{"compound": "scheelite zirconium germanate", "system": "+1.5% biaxial strain in (001), no Poisson relaxation", "method": "GGA-PBEsol", "remark": "without LO-TO splitting", "highest-frequency Γ mode without LO–TO splitting [cm⁻¹]": 733, "experiment": "unstrained ZrGeO4 (I41/a): highest zone-centre phonon = 802 cm⁻¹ (powder, Raman spectroscopy)"}
{"compound": "BeCdHgSe3", "space_group": "P3m1, no. 156", "method": "PET-OMat-S (machine-learned potential)", "G_H [GPa]": 17.11, "Hill-averaged Young's modulus [GPa]": 45.96, "stiffness matrix element C11 [GPa]": 65.42, "stiffness matrix element C12 [GPa]": 36.63, "stiffness matrix element C13 [GPa]": 35.29, "stiffness matrix element C33 [GPa]": 102.6}
{"compound": "Pd3Hg", "space_group": "I4/mmm", "system": "on the lattice of Pd3In", "method": "HSE12s", "remark": "without LO-TO splitting", "highest-frequency Γ mode without LO–TO splitting [cm⁻¹]": 196}
{"compound": "Be3Cd3SeTe5", "space_group": "P3m1, no. 156", "method": "GGA-PBEsol", "stiffness matrix element C13 [GPa]": 30.99, "stiffness matrix element C33 [GPa]": 113.8, "stiffness matrix element C44 [GPa]": 16.16, "ν (Hill average)": 0.324, "longitudinal sound velocity v_l (polycrystalline) [km/s]": 3.640, "v_t (polycrystal) [km/s]": 1.858}
{"compound": "TaReSi", "space_group": "P-62m, no. 189", "method": "WC", "theoretical band gap [eV]": 0.00, "experiment": "TaReSi (Ima2): band gap = 0 eV (a metal, no gap)"}
{"compound": "SnCd2ZnO4", "space_group": "Imma, no. 74", "method": "HISS+SOC", "theoretical band gap [eV]": 0.92}
{"compound": "ordered W0.5Mo0.5S1.75Se0.25", "space_group": "P3m1, no. 156", "system": "+1.5% isotropic strain within the (0001) plane", "method": "PET-OMAD-S+D3(BJ) (machine-learned potential)", "remark": "without LO-TO splitting", "highest-frequency Γ mode without LO–TO splitting [cm⁻¹]": 454}
{"compound": "magnesium nitride", "space_group": "P63/mmc, no. 194", "system": "-1.5% isotropic strain within the (0001) plane", "method": "r²SCAN", "E_strain [meV per atom]": 5.394, "mean in-plane normal stress in the tension-positive convention [GPa]": -4.750}
{"compound": "B3P2Sb", "space_group": "Imm2, no. 44", "method": "GGA-PBEsol", "frequency of the lowest Γ-point optical mode (negative values denote imaginary frequencies) [cm⁻¹]": 173.3}
{"compound": "Pt3In2Te2", "space_group": "R-3m, no. 166", "method": "GGA-PBEsol", "volume [Å3/atom]": 20.8}
{"compound": "TiTaGaC", "space_group": "P-3m1, no. 164", "system": "-1.5% isotropic strain within the (0001) plane", "method": "GGA-PBEsol", "frequency of the lowest Γ-point optical mode (negative values denote imaginary frequencies) [cm⁻¹]": 78.05}
{"compound": "BaSrCdCl6", "space_group": "Imm2, no. 44", "method": "r2SCAN+SOC", "remark": "doubtful", "harmonic mean of the directional hole effective masses [m0]": 1.590}
{"compound": "BaMgTe2", "space_group": "R-3m, no. 166", "method": "DFT-LDA", "frequency of the lowest Γ-point optical mode (negative values denote imaginary frequencies) [cm⁻¹]": 88.26}
{"compound": "GaAl2N3", "space_group": "P-3m1", "system": "at 6 GPa", "method": "MS-PBEl", "theoretical band gap [eV]": 3.38, "experiment": "GaAl2N3 (alloy, P63mc): band gap = 4.87 eV (film, optical transmittance and reflectance)"}
{"compound": "AlBAs2", "space_group": "P-4m2, no. 115", "system": "+0.75% isotropic strain within the (001) plane", "method": "HSE", "ε_⊥ (normal to the (001) plane) [%]": -0.486}
{"compound": "MgRh2PtB", "space_group": "P4/mmm", "method": "AM05", "near-Fermi-level density of states (DOS, window half-width ≈ 0.2 eV) [states/eV per atom]": 0.711}
{"compound": "ordered V2Ga0.5Al0.5N", "space_group": "P-6m2, no. 187", "method": "PET-MAD-S 1.6 (machine-learned potential)", "volume [Å3/atom]": 11.3}
{"compound": "In5P2N2Sb", "space_group": "Cm, no. 8", "method": "HSE", "remark": "doubtful: it includes the strain energy of another functional's geometry", "heat of formation [eV/atom]": 0.04}
{"compound": "Co5Pd", "space_group": "P-3m1, no. 164", "method": "DFT-LDA", "theoretical band gap [eV]": 0.00}
{"compound": "mercury(II) iodide", "space_group": "Cmc21, no. 36", "method": "HSE06+D3", "volume [Å3/atom]": 43.6, "experiment": "volume = 40.75 Å³/atom (diffraction)"}
{"compound": "ordered Hf0.2Zr0.8", "space_group": "I4/m, no. 87", "method": "PET-OMat-S (machine-learned potential)", "frequency of the lowest Γ-point optical mode (negative values denote imaginary frequencies) [cm⁻¹]": 88.35}
{"compound": "Ga6P3As2Sb", "space_group": "P-4m2", "method": "r²SCAN", "electron effective mass [m0]": 0.10}
{"compound": "ordered CsKCdTe1.5Se0.5", "space_group": "C2, no. 5", "method": "PET-OMAD-S (machine-learned potential)", "volume [Å3/atom]": 37.6}
{"compound": "Ti2InN", "space_group": "R-3m", "system": "on the lattice of Hf2InN", "method": "HSE12s", "near-Fermi-level density of states (DOS, window half-width ≈ 0.2 eV) [states/eV per atom]": 0.496, "Fermi velocity averaged over the Fermi surface [10⁵ m/s]": 3.497}